formula & symmetry & system & theory & remark & calculated direct band gap [eV] & expt. \\
\hline
SnO2 & P42/nmc & - & DFT (LDA) & - & 0.634 & SnO2 (P42/mnm): band gap = 3.5 eV (n-type electrode) \\
MgZnO2 & P4/mmm & (110) surface, 10.7 Å film & PBE0@PBE & - & 4.760 & MgZnO2 (alloy, P63mc): band gap = 4.5 eV (film) \\
orthorhombic InGa$_2$As$_3$ (indium gallium arsenide) & Cmc2$_1$, #36 & - & HSE06@PBE & - & 0.869 & - \\
monoclinic WMoS$_4$ (tungsten molybdenum sulfide) & Cm, #8 & 2D slab, 2 ML & GLLB-SC & - & 2.110 & bulk WMoS4 (alloy, P63/mmc): smallest direct gap = 1.85 eV (photoluminescence) \\
corundum-type rhodium(III) oxide (0001) surface & - & 18.7 Å thick film & DFT (PBE) & - & 0.466 & bulk Rh2O3 (III, Pbca): band gap = 1.2 eV \\
O3-type sodium cobalt oxide (11$\bar{2}$0) surface & - & 5.8 Å thick film & DFT (PBE) & doubtful: the gap is so narrow that the bands may be crossed or inverted & 0.124 & - \\
trigonal WSSe & P3m1, #156 & 2D slab, 2 ML & DFT (r2SCAN) & - & 1.320 & WSSe (alloy, P63/mmc): optical gap = 1.77 eV (1 layer, micro-photoluminescence peak) \\
GeSiN2O & Cc & (010) surface, 8.4 Å film & HSE06@PBE & - & 3.781 & - \\
2H-tungsten ditelluride & - & 2D slab, 4 ML & DFT (LDA) & - & 1.024 & - \\
rhombohedral cadmium chloride & R$\bar{3}$m, #166 & 2D slab, 3 ML & HSE06@PBE & - & 4.938 & bulk CdCl2 (R-3m): band gap = 6.4 eV (single crystal, near-normal-incidence reflectance) \\
orthorhombic BaSrZn$_2$O$_2$S$_2$ (010) surface & Amm2, #38 & 3.9 Å thick film & HSEsol & - & 3.868 & - \\
alpha-cristobalite SiO2 & P41212 & (001) surface, 7.0 Å film & PBE+D3 & - & 3.976 & bulk SiO2 (P42/mnm): optical gap = 8.75 eV (single crystal, 290 K, optical absorption threshold) \\
trigonal CSi$_3$ (11$\bar{2}$0) surface & P3m1, #156 & 6.7 Å thick film & DFT (PBEsol) & doubtful: the gap is so narrow that the bands may be crossed or inverted & 0.443 & - \\
orthorhombic Ga$_3$PAs$_2$ (100) surface & Imm2, #44 & 8.0 Å thick film & revPBE & - & 1.424 & - \\
Sn2PbSeTe2 & P3m1 & (11-20) surface, 6.6 Å film & DFT (PBEsol) & - & 0.579 & - \\
trigonal AlBN$_2$ (11$\bar{2}$0) surface & P3m1, #156 & 7.1 Å thick film & HSE06@PBE & - & 3.632 & - \\
tetragonal BaO2 & I4/mmm & (001) surface, 3.5 Å film & HSE06@PBE & - & 4.622 & - \\
GaSe & P-6m2 & sheet, 3 layers & DFT (LDA) & - & 1.083 & bulk GaSe (2H epsilon layered hexagonal, P-6m2): smallest direct gap = 2.02 eV (300 K, optical absorption) \\
VPtSi (vanadium platinum silicide) & - & thin (110)-oriented layer, about 8 Å thick, orientation given in the ordered crystal's axes, with lead in place of the outermost silicon & DFT (PBE) & doubtful: the gap is so narrow that the bands may be crossed or inverted & 0.075 & - \\
monoclinic In$_4$TeSe$_2$S & Cm, #8 & 2D slab, 2 ML & HSE06@PBE & - & 1.669 & - \\
HfZrSe4 & P2/c & sheet, 2 layers & HSE06@PBE & - & 1.336 & - \\
orthorhombic HfSnS$_4$ (hafnium tin sulfide) & Imma, #74 & (110) face, 10.2 Å thick film & DFT (PBE) & - & 1.177 & - \\
InGa3P4 & P3m1 & (11-20) surface, 4.0 Å film & DFT (r2SCAN) & - & 2.294 & - \\
α-tellurium dioxide (101) surface & - & 8.1 Å thick film & hybrid DFT (HSE06) & - & 3.466 & bulk TeO2 (alpha-TeO2 (paratellurite), P41212): smallest direct gap = 3.79 eV (powder, diffuse reflectance spectroscopy) \\
baddeleyite-type TaNO & - & - & PBE0@PBE & - & 4.176 & smallest direct gap = 2.67 eV (powder, optical) \\
monoclinic Cu$_2$CdSnO$_4$ (copper cadmium tin oxide) & C2/m, #12 & - & optB88-vdW & - & 0.457 & - \\
3R-MoS2 & R3m & sheet, 5 layers & LDA (VWN) & - & 1.443 & - \\
InGaS2 & P63mc & sheet, 1 layer & DFT (r2SCAN) & - & 2.547 & - \\
trigonal Cs$_2$PtC$_2$ (cesium platinum carbide) & P$\bar{3}$m1, #164 & - & HSE06@PBE & - & 2.099 & - \\
cubic lithium antimonide & Fm$\bar{3}$m, #225 & - & DFT (PBE) & - & 2.278 & Li3Sb (Fm-3m): smallest direct gap = 3.1 eV (film, optical) \\
wurtzite aluminum nitride (10$\bar{1}$0) surface & - & 13.6 Å thick film & HSE06@PBE & - & 4.029 & bulk AlN (wurtzite, P63mc): band gap = 6.2 eV (300 K, direct) \\
SnMgO2 & Aem2 & sheet, 3 layers & HSE06@PBE & - & 2.580 & - \\